Computed values

Within SevenNet-0 (machine-learned potential), Sc3Zr (P63/mmc) is found to have a volume of 23.9 Å³ per atom.
Au at the Pd position in SrCa2Pd2 intermetallic (P4/mbm, no. 127) (1 in 12) was studied in r²SCAN, where its substitution energy equals -0.44 eV.
SnGe3 (C2) was studied in r²SCAN, where its shortest distance between two atoms other than H equals 2.465 Å.
Within PET-OMat-S (machine-learned potential), a neutral missing Cd atom (site 4 of 4) in Cd4Hg3Se2Te5 (P1, no. 1) (28-atom cell, from the pure elements) is found to have a formation energy of 2.23 eV.
Cd6S4SeTe (P1, no. 1) was studied in B3PW91, where its calculated widest gap near the Fermi level equals 1.564 eV and its calculated gap between filled and empty levels equals 1.564 eV.
As measured, Na2TiGeO5 (P4/nmm) has a = 6.658, c = 5.161 Å (diffraction). natisite-type Na2TiGeO5 was studied in HSE, where its lattice constant a equals 6.641 Å and its lattice constant c equals 5.171 Å.
Within mBEEF, Al at the In position (site 4 of 6) in In2PSb (Pm, no. 6) (1 in 12) (remark: doubtful: it includes the strain energy of another functional's geometry) is found to have a substitution energy of -0.51 eV.
Within LDA+U, Ti at the Y position in yttrium tungsten oxide (YWO4) (C2/c, no. 15) (1 in 4) is found to have a density of states within about 0.4 eV of the Fermi level of 0.453 states/eV per atom, a spin polarisation near the Fermi level of 11.48 %, a net spin moment of the cell of 2.627 μB and a largest spin moment on one atom of 1.049 μB.
Cl at the Te position (next to 3 Au, 1 Sb and 2 Sn) in AuSnSbTe3 (P21/m, no. 11) (1 in 12) was studied in SCAN+rVV10 (remark: doubtful: it includes the strain energy of another functional's geometry), where its substitution energy equals -1.09 eV.
Ti at the Al position (site 9 of 9) in indium aluminum antimonide (InAl9Sb10) (P1, no. 1) (1 in 18) was studied in r²SCAN, where its net spin moment of the cell equals 1 μB and its largest spin moment on one atom equals 0.956 μB.
Zn at the Pt position (next to 4 Pt and 8 Ti) in Ti5Pt3 intermetallic (Cmmm, no. 65) (1 in 12) was studied in r²SCAN, where its lattice constant a equals 7.932 Å, its lattice constant b equals 8.140 Å, its lattice constant c equals 3.899 Å, its mean distance from the doped site to its 12 nearest neighbours equals 2.793 Å and its change in volume per atom equals -0.214 %.
Within PBEsol+DMFT, Fe5Si (Cmmm) is found to have a largest lasting moment of a d shell in the paramagnet of 1.965 μB and a largest instantaneous moment of a d shell of 2.396 μB.